HSE06@PBE run on CsCl-type CsBr, +1.2% isotropic strain within the (110) plane finished: calculated minimum direct band gap = 5.658 eV [expt.: unstrained CsBr (CsCl type, Pm-3m): band gap 7.3 eV (mostly low-temperature values)]
HSE06@PBE run on Sb2Se3, two-dimensional crystal finished: calculated band gap = 0.99 eV
DFT (r2SCAN) run on Cd5S3Se2 (Cm, #8), -1.5% isotropic strain within the (001) plane finished: calculated band gap = 1.17 eV
hybrid DFT (HSE06) run on YInTe2Cl2, sheet, +1.2% biaxial strain in its plane finished: calculated minimum direct band gap = 2.730 eV
revPBE run on Hf3NbO8 (P2/m, #10) (remark: doubtful) finished: density of states within about 0.4 eV of the Fermi energy = 0.255 states/eV per atom
SevenNet-l3i5+D3(BJ) (machine-learned potential) run on SbInSe2Te (R3m) finished: average volume per atom = 26.7 Å³/atom
DFT (r2SCAN) run on ScGaAl2S6 (R3, #146) finished: formation enthalpy = -1.27 eV per atom
DFT-PBE run on MnFCl (F-43m) (remark: not the ground state) finished: density = 3.674 g/cm³, avg. NN distance r_NN = 2.523 Å, a = 5.826 Å, average Mn-site bond length (8 nearest neighbors) = 2.523 Å
PBE0 run on WMo3S6Se2 (P3m1) finished: calculated band gap = 1.64 eV
GW (G0W0 from PBE) run on GaAl3N4 (P3m1, #156) finished: calculated band gap = 4.83 eV [expt.: Al0.75Ga0.25N (alloy, wurtzite, P63mc): band gap 5.25 eV (film, 300 K, deep-UV photoluminescence)]
GFN1-xTB (tight binding) run on Ge13Si3 (Cm, #8), uniaxial strain ε = -0.5% along [010] finished: average volume per atom = 23.8 Å³/atom
MACE-MPA-0 (machine-learned potential) run on MgGeSi2O7 (C2, #5) finished: formation enthalpy = -2.60 eV per atom
r2SCAN0 run on ScNbO4 (Pmn21) finished: calculated band gap = 5.00 eV [expt.: ScNbO4 (monoclinic wolframite-type, P2/c): band gap 4.8 eV (powder, UV-vis diffuse reflectance)]
HSE06@PBE run on BaSrHf2O6 (P4/mmm, #123), +2% axial strain along [110] at fixed cross-section (remark: doubtful: the cells may differ in a second way, such as a distortion that only some of them made, so their differences needn't come from the stated change) finished: calculated minimum direct band gap = 5.529 eV
DFT-PBE run on Zr2W3Ti3Si8 (Pmm2, #25), uniaxial strain ε = +0.5% along [001] finished: average volume per atom = 15.8 Å³/atom
DFT-PBEsol run on Fe4Co3Ni (I4/mmm, #139) (remark: doubtful: it includes the strain energy of another functional's geometry) finished: formation enthalpy = 0.01 eV per atom
DFT (r2SCAN) run on Cs2NaYCl6 (P4/mmm), at 8 GPa finished: average volume per atom = 25.3 Å³/atom [expt.: Cs2NaYCl6 (Fm-3m) at ambient pressure: volume 30.97 Å³/atom (diffraction)]
hybrid DFT (HSE06) run on CaTiO3 (P4mm), on the lattice of PbTiO3 finished: calculated band gap = 3.96 eV [expt.: unstrained CaTiO3 (Pnma): band gap 3.62 eV]
DFT-PBE run on Cs2AgGaCl6 (P-3m1, #164), +2.4% axial strain along [0001] at fixed cross-section (remark: doubtful) finished: harmonic average of the effective mass of holes over crystal directions = 4.517 mₑ
GFN1-xTB (tight binding) run on SiSn (Fmmm), -3.6% biaxial strain in the (010) plane, other dimensions held (remark: doubtful: it relaxed to a cell whose proportions differ from the given one's by over 8%) finished: lowest optical phonon frequency at Γ (imaginary shown as negative) = -70.93 cm⁻¹
GW (G0W0 from PBEsol) run on TiPtSi (F-43m, #216), +1% axial strain along [001] at fixed cross-section finished: calculated band gap = 1.24 eV
hybrid DFT (HSE06) run on Si3C5 (P-43m, #215) finished: calculated minimum direct band gap = 2.339 eV
PET-OMAD-S (machine-learned potential) run on TaMoN2 (P3m1) finished: maximum zone-centre phonon frequency ω_max of the modelled cell = 614.1 cm⁻¹
DFT-PBE run on LaCuOTe (P4/nmm, #129) (remark: doubtful) finished: total (electronic + ionic) dielectric constant = 23.2